| Compound | Space group | System | Functional | Remark | Result | observed |
|---|---|---|---|---|---|---|
| Sr3Ru2SnO9 | P4/mmm | - | MACE-MPA-0 (machine-learned potential) | without LO-TO splitting | highest-frequency Γ mode without LO–TO splitting 735 1/cm | - |
| ZnSiCl6 | P-3 | - | r2SCAN | - | ΔH_f -1.1 eV atom⁻¹ | - |
| AlCu2Mo | F-43m, #216 | - | EAM (force field) | - | compression modulus 103 GPa | - |
| BaO6PbTi2 | Amm2, #38 | - | PBEsol | - | ΔH_f -2.8 eV atom⁻¹ | - |
| lithium hexafluorohafnate | P-31m, #162 | - | LDA | - | cell volume per atom 10 Å³ per atom | volume = 11.06 Å³/atom (293 K, diffraction) |
| GaInN2 | Cm, #8 | uniaxial [100] strain of +1.6%, laterally clamped | PBE | doubtful: the gap is so narrow that the bands may be inverted | electron effective mass 0.04 m₀ | - |
| HgSrTe2 | R-3m, #166 | - | PBE | - | elastic tensor component C11 41.29 GPa; elastic tensor component C12 44.06 GPa; elastic tensor component C13 28.28 GPa; elastic tensor component C33 56.08 GPa; elastic tensor component C44 -6.03 GPa | - |
| CGe3Nb4 | P-43m, #215 | - | LDA | - | computed electronic band gap 0.0 eV | - |
| MnS | Cmc21 | +1.5% uniaxial strain along [100], other dimensions held | PBEsol | doubtful | electron effective mass 2.17 m₀ | - |
| PtSe8SnZr2 | - | atomically thin sheet, uniaxially strained by +0.8% along a shortest lattice vector | PET-OMat-S (machine-learned potential) | - | strain energy 0.326 meV/atom; 2D uniaxial stress σ (positive in tension) 0.327 N/m | - |
| Ni4PdSi10 | Immm, #71 | - | PBEsol | doubtful: it includes the strain energy of another functional's geometry | ΔH_f -0.4 eV atom⁻¹ | - |
| Eu2AgSi3 | Fddd | - | PBE+U | - | ΔH_f -0.5 eV atom⁻¹ | - |
| Se5Te3W4 | Cm, #8 | - | PET-MAD-S 1.6+D3(BJ) (machine-learned potential) | - | cell volume per atom 23 Å³ per atom | - |
| Nb2O6PbSr | P4/mmm, #123 | (001)-plane biaxial strain: +2.4%, cell clamped out of plane | r2SCAN | - | computed electronic band gap 0.0 eV | - |
| NbTaW2 | F-43m, #216 | under an applied pressure of 12 GPa | PW91 | - | density of states within about 0.2 eV of the Fermi energy 0.631 states/eV per atom; mean carrier speed at the Fermi energy 7.412 10⁵ m/s | - |
| InSbTe3 | - | atomically thin sheet, +3% equibiaxial in-plane strain | r2SCAN | doubtful | density of states within about 0.2 eV of the Fermi energy 0.071 states/eV per atom | - |